First-principles data

elpasolite CLYB by HSE06 → calculated lowest direct bandgap 5.28 eV [experimental value: band gap 5.7 eV]
orthorhombic CrC2O4·2H2O (space group No. 23) by r2SCAN+U+rVV10 → maximum magnetic moment on an individual atom 3.16 Bohr magnetons, magnetisation μ0M 0.00 T, energy of the lowest non-ferromagnetic order relative to the ferromagnetic state -6 meV per magnetic atom
orthorhombic BiIrS (space group No. 29), without spin polarization by r2SCAN+rVV10 → ρ 12.26 g/cm³, cohesive energy (E_coh) 4.75 eV atom⁻¹ [experimental value: BiIrS (pyrite type, P213): density 12.41 g/cm³ (298 K, ordered, X-ray density)]
GaSeBr (space group P21/c) by r2SCAN+rVV10 → ρ 4.58 g/cm³, energy relative to competing phases 6 meV/atom, cohesive energy (E_coh) 3.23 eV atom⁻¹ [experimental value: GaSeBr (phase not stated): density 3.96 g/cm³]
TcAl (space group Pm-3m) by a learned potential, on a structure that the potential relaxed and DFT didn't → MLIP-relaxed volume (no DFT relaxation) 13.89 Å³ per atom, MLFF formation energy E_form of the MLFF-optimised structure without DFT re-optimisation -0.229 eV atom⁻¹, MLIP energy above competing phases (MLIP-relaxed structure, no DFT relaxation) 205 meV/atom
tetragonal KIr4As3 (space group No. 123) by r2SCAN → cell volume per atom 19 Å³ per atom
hexagonal CsMg2Cl5 (space group No. 189) by r2SCAN+U+rVV10 → magnetic moment 0.0 μB per atom
Sc2RuIn (space group Fm-3m) by PBE → cell volume per atom 19 Å³ per atom [experimental value: Sc2RuIn (P4/mmm): volume 19.23 Å³/atom (293 K, diffraction)]
NaBa2FeS4 (space group P-1) by r2SCAN → E_f -1.7 eV atom⁻¹
RbLiBe2As2 (space group P-3m1) by r2SCAN → magnetic moment 0.0 μB per atom
Sr3ZnTiN4 (space group P4/nmm) by r2SCAN → E_f -1.1 eV atom⁻¹
monoclinic K2S3O10 (space group No. 5) by HSE06 → calculated bandgap 6.9 eV